Task: estimate the r²SCAN result for BaSi2 in P4332.
Answer: bulk modulus 57 GPa
As measured, BaSi2 (Pnma) has a bulk modulus of 27.9 GPa.